| Compound | Space group | System | Functional | Remark | Work function [eV] | expt. |
|---|---|---|---|---|---|---|
| Zr₂CN(11-20) slab | R-3m, rhombohedral | 8.2 Å film | DFT-PBEsol | - | 3.13 | - |
| Hf₄ZrN₅(0 1 0) slab | Immm, orthorhombic | 9.0 Å film | optB88-vdW | - | 2.49 | - |
| TaTe₂ | P6₃/mmc, hexagonal | nanosheet, 5 layers | DFT-PBE | - | 5.02 | - |
| MnCoPdNi(1 1 0) slab | Pmm2, orthorhombic | 4.3 Å film | AM05 | - | 4.70 | - |
| ZrWN₂(11-20) slab | P-6m2, hexagonal | 3.6 Å film | BLYP | - | 2.83 | - |
| TiGe | P63/mmc | (0001) surface, 12.7 Å film | DFT-r2SCAN | - | 4.58 | - |
| MoReS₄ | Cm, monoclinic | nanosheet, 1 layer | DFT (LDA) | - | 4.63 | - |
| 2H-TaS₂ | - | nanosheet, 3 layers | DFT (LDA) | - | 6.20 | TaS2 (P63/mmc): work function 5.6 eV |
| CrB-type BaPb(0 0 1) slab | - | 12.0 Å film | DFT-PBEsol | - | 2.97 | - |
| NbMn | - | thin (010)-oriented layer, about 11 Å thick ({110} on the underlying cubic axes), with Ti for the outermost Mn | DFT-PBEsol | - | 4.73 | - |
| Zr₂TiN₃(0 0 1) slab | Immm, orthorhombic | 9.4 Å film | DFT-PBEsol | - | 2.79 | - |
| CsVAs₂Te₇(1 0 0) slab | C2, monoclinic | 10.6 Å film | AM05 | - | 4.22 | - |
| W₂MoN₃(0 1 0) slab | Cm, monoclinic | 5.7 Å film | DFT-PBE | - | 4.42 | - |
| ScInGaN₃(11-20) slab | P3m1, trigonal | 7.9 Å film | RPBE | doubtful | 3.92 | - |
| Ni3In2Sb2 | C2/m | (001) surface, 10.3 Å film | WC | - | 4.38 | - |
| NiPt(11-20) slab | P-6m2, hexagonal | 5.4 Å film | DFT-PBEsol | - | 5.15 | - |